CdCl2-type cobalt(II) chloride, isolated sheet, thickness of 2 layers
functional: LDA
max. atomic spin moment m_s: 2.406 Bohr magnetons

ordered Cd0.5Mg0.5Cl2 [C2/m], isolated sheet, thickness of 2 layers
functional: PBE0
calculated E_g: 6.26 eV

ordered In0.2Ga0.8As (100) surface [Imm2], t_film = 8.3 Å
functional: WC
remark: doubtful: it includes the strain energy of another functional's geometry
surface energy γ: 0.63 J m⁻²

Ti5Hf2N7 [C2/m]
functional: r2SCAN
lattice parameter a: 13.40 Å
unit-cell parameter b: 3.064 Å
c-axis length: 7.515 Å
conventional unit-cell parameter β: 112.4 degrees

WS2 (tungsten disulphide) [P63/mmc], isolated sheet, thickness of 2 layers
functional: rev-vdW-DF2
calculated E_g: 1.34 eV
experiment: WS2 (P63/mmc): band gap = 2.56 eV (film, 1 layer, UPS and inverse photoemission)

Al2CoRu [I4/mmm], platinum incorporated on the ruthenium sublattice, dopant: Pt, 25%
functional: PBE
remark: doubtful
DOS near E_F (about ±0.4 eV): 0.321 states/eV per atom

Pb2Na3 (110) surface [C2/m], t_film = 15.2 Å
functional: LDA
E_vac − E_F: 2.94 eV

beta-silicon nitride, germanium incorporated on the nitrogen sublattice (site 2 of 2), 1/16 substitution
functional: PBE
remark: doubtful
net spin magnetization integrated over the cell: 0.333 Bohr magnetons
max. atomic spin moment m_s: 0.035 Bohr magnetons